DFT results

According to r2SCAN+D3(BJ), rhombohedral CaPO3 (space group R-3, rhombohedral) has a mean atomic volume of 10.1 Å³ per atom.
At the HSE06+D3(BJ) level, PtS2Cl6 (space group P-1) (at 4 GPa) (remark: doubtful) shows a directionally averaged hole effective mass (harmonic mean) of 2.058 mₑ.
At the r2SCAN+rVV10 level, monoclinic vanadium ditelluride (remark: doubtful: it includes the strain energy of another functional's geometry) shows a ΔE_f of -0.38 eV/atom.
At the AM05 level, monoclinic MnPdO4 (space group P21/c, monoclinic) shows a largest local magnetic moment (spin contribution) of 2.394 μ_B.
At the AM05 level, orthorhombic IrCo3 (space group Imm2, orthorhombic) (+1.6% (001) biaxial strain) shows a total magnetic moment per atom of 1.30 μ_B/atom.
At the SevenNet-l3i5 (machine-learned potential) level, orthorhombic SrFe2O4 (space group Imma, orthorhombic) shows an arithmetic mean of the Voigt and Reuss shear moduli of 47.61 GPa, a VRH-averaged elastic modulus E of 127.1 GPa, an isotropic Poisson ratio (VRH) of 0.335, an isotropic aggregate V_P of 6.420 km/s, a transverse wave speed c_T in a polycrystalline solid of 3.200 km/s and a Debye temperature from elastic constants of 449.7 K.
According to PET-OMAD-S (machine-learned potential), PbHg2ZnSe4 (space group R3m) has a ΔE_f of -0.31 eV/atom.
According to MVS, triclinic C16H4Br4N4 (space group P-1, triclinic) (remark: doubtful) has an effective mass of electrons of 3.23 mₑ.
According to PET-OMat-S (machine-learned potential), tetragonal LaVGeN (space group P4/nmm, tetragonal) has a C44 of 84.70 GPa, an isotropic Poisson ratio (VRH) of 0.272, an isotropic aggregate V_P of 5.644 km/s, a transverse wave speed c_T in a polycrystalline solid of 3.157 km/s and a Debye temperature from elastic constants of 406.4 K.
According to r2SCAN, triclinic Sc2Al3SiGe (space group P-1, triclinic) (+4.5% (001) biaxial strain) has a calculated electronic band gap of 0.00 eV.
At the PBEsol+DMFT level, Nb2PdTe4 (space group C2/m) shows a calculated electronic band gap of 0.00 eV.
At the r2SCAN+rVV10 level, α-tin selenide (space group Pnma, orthorhombic) shows an effective mass of electrons of 0.22 mₑ.
According to r2SCAN-L, trigonal Ba2NiAg3Si2 (space group P3m1, trigonal) (P = 6 GPa) has a N(E) within ~0.2 eV of E_F of 0.430 states/eV per atom.
At the PBEsol level, tetragonal MgZrRuRh (space group P4/nmm, tetragonal) shows a calculated electronic band gap of 0.00 eV.
At the PBEsol level, orthorhombic ZrV2C (space group Cmcm, orthorhombic) (+2.4% (010) biaxial strain) shows a N(E) within ~0.2 eV of E_F of 0.786 states/eV per atom, an elastic strain energy of 18.18 meV/atom and an average in-plane normal stress (+ tensile, − compressive) of 9.502 GPa.
At the PBEsol level, rhombohedral CdCr2TiO6 (space group R3, rhombohedral) shows a directionally averaged hole effective mass (harmonic mean) of 1.897 mₑ, an arithmetic mean of the Voigt and Reuss shear moduli of 78.41 GPa, a VRH-averaged elastic modulus E of 208.2 GPa, a C11 of 333.9 GPa, a C12 of 174.7 GPa and a C13 of 144.3 GPa.
According to HSE06, tetragonal Hf4MnFe3 (space group P4/mmm, tetragonal) (P = 2 GPa) has a total magnetic moment per atom of 0.08 μ_B/atom.
At the B3LYP level, trigonal Hf2Sn3S4Se6 (space group P3m1, trigonal) (+1.5% biaxial (0001) strain at constant perpendicular cell length) shows a calculated smallest direct gap of 2.215 eV.
At the HSE06 level, hexagonal boron nitride (+0.5% [1-100] uniaxial strain) shows a calculated smallest direct gap of 4.796 eV. Experimentally, BN (hexagonal (layered), P63/mmc) has a smallest direct gap of 6.42 eV (film, 300 K, photocurrent excitation spectroscopy).
At the r2SCAN+SOC level, TaNb2Mo3 (space group I4/mmm) (I4/mmm order with 56% unlike pairs) (remark: doubtful: it includes the strain energy of another functional's geometry) shows a ΔE relative to the P4/mmm configuration of 0.441 meV/atom.
According to MEAM (force field), Co2Pt (space group Cmcm) (-1.2% uniaxial strain along [100]) has an elastic strain energy of 1.126 meV/atom and a uniaxial stress σ (positive in tension) of -2.404 GPa.
According to r2SCAN, orthorhombic Zr2NiSi2 (space group Immm, orthorhombic) has a N(E) within ~0.2 eV of E_F of 0.647 states/eV per atom.
At the PET-OMat-S (machine-learned potential) level, orthorhombic Hf2GaSi2 (space group Immm, orthorhombic) shows an incompressibility of 127 GPa.
At the r2SCAN+D3(BJ) level, monoclinic C9H10As2 (space group P21, monoclinic) shows a calculated electronic band gap of 3.10 eV.
According to r2SCAN, Mg7S5Se2 (space group R-3m) has a crystal density of 3.164 g cm⁻³, an average distance from each atom to its closest neighbor of 2.626 angstrom, a unit-cell parameter a of 3.727 angstrom, a c-axis lattice parameter of 63.92 angstrom and a mean Mg-site bond distance (CN = 6) of 2.636 angstrom.
According to M06-SX, Mg2PbSnSe4 (space group P2/m) has a calculated electronic band gap of 1.12 eV.
At the PBEsol level, monoclinic Ba2Sr4N3H3 (space group C2/m, monoclinic) (+1.5% biaxial (010) strain at constant perpendicular cell length) shows an elastic strain energy of 2.442 meV/atom and an average in-plane normal stress (+ tensile, − compressive) of 1.274 GPa.
At the PET-MAD-S 1.6 (machine-learned potential) level, Ga5AlP2As4 (space group Pmm2) shows a Debye temperature from elastic constants of 357.8 K.
According to r2SCAN, tetragonal Ga3NBi2 (space group P4/mmm, tetragonal) has a crystal density of 8.553 g cm⁻³, an average distance from each atom to its closest neighbor of 2.775 angstrom, a unit-cell parameter a of 3.076 angstrom, a c-axis lattice parameter of 13.16 angstrom and a mean N-site bond distance (CN = 8) of 2.499 angstrom.
According to PBEsol, trigonal ordered Hg0.25Cd0.75S0.875Se0.125 (space group P3m1, trigonal) (fixed Pb2Cd6S7Se cell) has a median of the energy distribution of optical transitions of 3.749 eV.
According to r2SCAN, Pd2In3 (space group P-3m1) (-3% biaxial strain in the (10-10) plane) has a mean atomic volume of 19.5 Å³ per atom.
According to HSE06, La6InGa (space group P-6m2) has a calculated electronic band gap of 0.00 eV.